First-principles data

optB86b-vdW predicts that AgBiTe₂ (R3̄m) has a volume per atom of 29.1 Å³ per atom. Experimentally, AgBiTe2 (P-3m1) has a volume of 29.89 Å³/atom (diffraction).
r2SCAN+U predicts that the (011̄2) surface plane of NiSnF₆ (R3̄) has an IP of 9.93 eV.
r2SCAN+rVV10 predicts that Y₃Te₂S₂ (C2/m) has an elastic shear modulus of 31 GPa and a Young's modulus (Y) of 79 GPa.
Boltzmann equation in r2SCAN gives SrCaYRuO₆ (Pc) (remark: without scattering by spins) a lattice thermal conductivity anisotropy ratio κ_max/κ_min at 300 K (BTE, r2SCAN) of 1.17, a lowest directional κ_L at 300 K (r2SCAN, phonon BTE) of 2.55 W m⁻¹ K⁻¹ and an average κ_L (r2SCAN, 300 K) of 2.77 W m⁻¹ K⁻¹.
r2SCAN, harmonic predicts that NiGe2 (Cmce) has a highest r2SCAN phonon frequency of 260 cm⁻¹, a r2SCAN frequency of the softest cell-doubling mode (imaginary shown as negative) of 55 cm⁻¹, a ratio of the frequencies just above and just below the lowest phonon gap in r2SCAN (1 for a gapless spectrum) of 1.03, a r2SCAN rms vibrational amplitude of Ge per Cartesian direction at 0 K of 0.0415 Å, a r2SCAN Ge-projected mean phonon frequency ⟨ω⟩ of 154 cm⁻¹ and an average force constant of the Ge atoms from the r2SCAN meta-GGA of 112 N/m.
DFT-r2SCAN predicts that CaMnC (P4/nmm) has a volume per atom of 16.4 Å³ per atom.
r2SCAN+rVV10 predicts that chalcopyrite ZnSiAs₂ has a mass density of 4.75 g/cm3, a ΔE vs. competing phases of -111 meV/atom and a cohesive energy of 3.42 eV/atom. Experimentally, it has a density of 4.69 g/cm³ (chalcopyrite, pycnometric).
r2SCAN+rVV10 gives Tl2HgSnSe4 (I-42m) an elastic shear modulus of 15 GPa and a Young's modulus (Y) of 38 GPa.
G0W0@HSE06 with spin-orbit coupling predicts that CdI2-type HfTe₂ has an E_inv (G0W0, negative for inverted bands) of 0.52 eV and a G0W0 class margin of 0.52 eV.
rev-vdW-DF2 gives Ta₃Se (P4/nmm) a volume per atom of 18.7 Å³ per atom.
DFT-r2SCAN predicts that PaSc₂Fe (Pnma) has a mass density of 7.24 g/cm3, a ΔE vs. competing phases of -10 meV/atom, a cohesive energy of 4.85 eV/atom and a density of states at the Fermi level of 1.00 per eV per atom.
DFT-HSE06 predicts that CdSbSe₂Cl (Pnma) has a theoretical smallest direct gap of 2.10 eV.
r2SCANh gives SnWO4 (Pnna) a volume per atom of 13.7 Å³ per atom. In the lab, it shows a volume of 13.65 Å³/atom (diffraction).
DFT-r2SCAN gives Sr₂Au₃Bi (Fmmm) a mean interband contribution to Im ε between 800 and 2500 nm of 22.0, an average 700–1350 nm optical absorption per particle volume for a small spherical nanoparticle in water of 4.6 μm² per μm³ and an average 400–700 nm optical absorption per particle volume for a small spherical nanoparticle in water of 20.5 μm² per μm³.
r2SCAN with independent particles and r2SCANh's gap predicts that Cu₂SiTe₃ (Cc) (gap: own, wavelength: 589, thickness: 500) has a spread of the absorption onset energy E_onset between polarisations of 0.16 eV, a linear absorption coefficient at a wavelength of 589 nm of 22.53 per μm, a theoretical maximum solar cell efficiency for a film 500 nm thick of 26.7 % and an electronic contribution to the relative permittivity at the independent-particle level of 12.14.
DFT-r2SCAN predicts that TaNbO₅ (Pnma) has an elastic shear modulus of 41 GPa and a Young's modulus (Y) of 109 GPa.